Calculations on the (010) surface of Ti6Ru6OsAl (space group C2/m) with r2SCAN meta-GGA yield a surface energy of 2.85 J m-2.

With r²SCAN+rVV10, against HSE06's band edges, we obtain for the point defect H_i in AlGaBe2SbAsTe2 (space group P21) a depth of the defect's deepest level from the nearer band edge of 0.55 eV, a donor CTL below the CB minimum of 1.38 eV, an acceptor ionization energy of 0.55 eV and a defect formation energy of interstitial hydrogen in the +1 charge state for E_F at the top of the valence band of 1.27 eV.

Calculations on Hf3GeO8 (space group I-42m) with r2SCAN meta-GGA yield a density of 9.50 g/cm^3, an energy above the lowest-energy combination of other phases of 18 meV/atom and a cohesion energy of 7.10 eV/atom.

With r²SCANh, we obtain for Cu7Se4 (space group Pnma) a magnetization M of 0.00 μB per atom.

Calculations on Pd2Ca2Ge (space group Cmce) with r²SCAN+rVV10 yield a bulk modulus K of 77 GPa.

With HSE06 hybrid DFT, we obtain for Al2H4BC2P2O8(PO4) (space group P-1) a calculated direct band gap of 5.54 eV, a density of 2.17 g/cm^3 and an energy above the lowest-energy combination of other phases of 36 meV/atom.

With HSE06 hybrid DFT, we obtain for Ga7GeTcSi7O28 (space group P1) a calculated bandgap of 3.20 eV.

Calculations on rock-salt germanium telluride with r²SCAN+rVV10 yield a shear modulus G of 48 GPa and a Young's modulus E of 110 GPa. As measured, GeTe (R3m) has a shear modulus of 23.4 GPa (ultrasonic pulse-echo time of flight) and a Young's modulus of 50.9 GPa (resonant ultrasound spectroscopy at room temperature).